HfSe2 (Pca21) / LDA / theoretical smallest direct gap: 1.069 eV [observed: HfSe2 (1T, P-3m1): smallest direct gap = 2.02 eV (reflectivity)]
Mg2Nb2O7 (C2/m) / RS-DDH / theoretical smallest direct gap: 6.191 eV
SeO2 (P212121), +3.6% shear strain between [100] and [001] / B1WC / theoretical smallest direct gap: 4.726 eV
low cristobalite (SiO2) / r²SCAN / theoretical smallest direct gap: 6.333 eV [observed: SiO2 (P42/mnm): optical gap = 8.75 eV (single crystal, 290 K, optical absorption threshold)]
InPO4 (P6222) / evGW@r²SCAN / theoretical smallest direct gap: 7.401 eV
silver hafnium fluoride (Ag3HfF7) (Cm), uniaxial [100] strain of -2.4% / HSE / theoretical smallest direct gap: 3.423 eV
TlPbGeO3F (P-6m2) / LDA / theoretical smallest direct gap: 2.455 eV
strontium lutetium bismuth oxide (Sr2LuBiO6) (C2/m) / HSE / theoretical smallest direct gap: 3.942 eV